ScMn3Ni8 [P3m1], Mo substituting for Mn (next to 3 Mn, 12 Ni and 1 Sc), 1 in 9; DFT-PBEsol (remark: doubtful); N(E) within ~0.4 eV of E_F: 1.002 states/eV per atom; near-E_F spin polarization: -27.52 %; net spin magnetic moment per cell: 36.57 Bohr magnetons; maximum site-projected spin moment: 3.654 Bohr magnetons
Rb4CdP2 [R-3m]; SCAN+rVV10; atomic volume: 39 Å3/atom
Tl2HgGeTe4 [I-42m], (100) surface, 4.2 Å film; AM05; calculated energy gap: 0.7 eV
HfZr2Se2Te4 [Cm], sheet, 2-layer stack; DFT (LDA); WF: 5.2 eV
C40 CrSi2 [P6222]; TASK; calculated largest gap near E_F: 0.600 eV; calculated energy separation between the highest filled and lowest empty states: 0.600 eV [measured: band gap = 0.3 eV (300 K)]
Zr6RuIn [R-3], neutral In interstitial, pure-element reservoirs, 32-atom supercell; optB88-vdW (remark: doubtful: it includes the strain energy of another functional's geometry); energy of formation: 1.4 eV
Ca5Ga(101) slab [P4/mmm], t_film = 10.9 Å; DFT-PBEsol; surface formation energy: 0.7 J/m^2
BaO(10-10) slab [P6_3/mmc], t_film = 11.7 Å; r2SCAN+D3(BJ)-ATM; ionization potential: 2.9 eV [measured: BaO (Fm-3m): ionisation energy = 5 eV (photoemission threshold)]
HfTaTe2Se2 [P2/m]; r2SCAN+D3(BJ); atomic volume: 26 Å3/atom
rock-salt ZrN [Fm-3m]; r2SCAN+SOC; N(E) within ~0.4 eV of E_F: 0.314 states/eV per atom
Mg6ZnAl [C2/m], neutral Mg antisite on the Al site, periodic cell with 32 atoms; hybrid DFT (HSE06); N(E) within ~0.4 eV of E_F: 0.318 states/eV per atom
YCuF6 [R-3]; DFT-PBEsol; maximum site-projected spin moment: 1.158 Bohr magnetons
ZrCu2Zn(110) slab [Fm-3m], t_film = 4.3 Å; PET-MAD-S 1.6 (machine-learned potential); surface formation energy: 1.7 J/m^2
powellite (CaMoO4), Co-for-Ca substitution, doped with 25% cobalt; PBEsol+DMFT; largest paramagnetic-state d-shell local moment at long times: 2.931 Bohr magnetons; largest instantaneous d-electron local moment: 2.950 Bohr magnetons
Nb4ZnSnC2 [P-6m2], neutral Zn-on-Sn antisite, 32-atom cell, from the pure elements; optPBE-vdW (remark: doubtful: it includes the strain energy of another functional's geometry); energy of formation: -0.5 eV
Hf2ZrCo4Si4 [Immm]; DFT (r2SCAN); N(E) within ~0.4 eV of E_F: 0.620 states/eV per atom
CaY2ZrAs4 [P2/m], neutral Ca antisite on the Zr site, periodic cell with 32 atoms; DFT (r2SCAN); N(E) within ~0.4 eV of E_F: 0.254 states/eV per atom
Y2Ir3AuSi4 [C222], neutral Si-site vacancy (site 2 of 3), periodic cell with 40 atoms; DFT (r2SCAN); N(E) within ~0.4 eV of E_F: 0.516 states/eV per atom
NaBeP [P-6m2], (11-20) surface, 20.1 Å film; DFT (r2SCAN); conduction band minimum below the vacuum level: 3.3 eV
Ba2RhPdGa [P4/nmm]; DFT-PBEsol; isotropic shear modulus μ (Hill approximation): 15.71 GPa; Hill-averaged Young's modulus: 41.06 GPa; C11: 76.65 GPa; C12: 33.60 GPa; C13: 18.76 GPa; C33: 42.59 GPa
Y8C3N [R-3m]; DFT-PBEsol; formation energy per atom: -0.6 eV atom⁻¹
Ta2Nb2Ru [I4/mmm], (110) surface, 6.8 Å film; DFT-PBEsol; surface formation energy: 2.7 J/m^2
D019 Ti3Sn [P6_3/mmc], vanadium-for-Sn substitution, substitution level 1/6; hybrid DFT (HSE06) (remark: doubtful: it includes the strain energy of another functional's geometry); substitution energy E_sub: 1.7 eV
Rb2KOCl(110) slab [Cmcm], t_film = 3.9 Å; hybrid DFT (HSE06); calculated energy gap: 1.7 eV
InGa4NAs4 [R3m]; vdW-DF3-opt1; calculated energy separation between the highest filled and lowest empty states: 0.000 eV
Ca2Sc2Sb2P(100) slab [I4/mmm], t_film = 9.7 Å; SG4; N(E) within ~0.2 eV of E_F: 0.718 states/eV per atom
Zr5Ru6Al [C2/m], Ta-for-Zr substitution (site 3 of 3), substitution level 1/10; vdW-DF3-opt2; N(E) within ~0.4 eV of E_F: 0.281 states/eV per atom
CaY2Te3, (010) film, thickness ≈ 9 Å, Pb substituted for the outermost Ca; DFT-PBEsol; mean NN distance: 3.006 Å; out-of-plane distance between the outermost atoms: 6.690 Å; nearest-neighbor distance between a substituted site and the rest of the film: 3.172 Å
Pt8Ni [I4/mmm]; PET-OMat-S (machine-learned potential); K_0: 227 GPa
CaPdGa11 [P-1], neutral Ga-site vacancy (7-fold site), pure-element reservoirs, 26-atom supercell; r2SCAN+SOC (remark: doubtful: it includes the strain energy of another functional's geometry); energy of formation: -0.3 eV
Pb2Ti4O9F2 [C2/m]; DFT (r2SCAN); lattice parameter a: 14.77 Å; unit-cell edge length b: 3.825 Å; unit-cell edge length c: 10.27 Å; volumetric mass density: 6.168 g/cm3; mean NN distance: 1.990 Å; lattice angle β of the conventional cell: 133.0 degrees [measured: a = 14.63, b = 3.83 Å (powder, synchrotron X-ray Rietveld refinement, on the paper's own axes)]
La2PtGa [P21/m], (010) surface, 6.5 Å film; r2SCAN+SOC (remark: doubtful: it includes the strain energy of another functional's geometry); surface formation energy: 1.0 J/m^2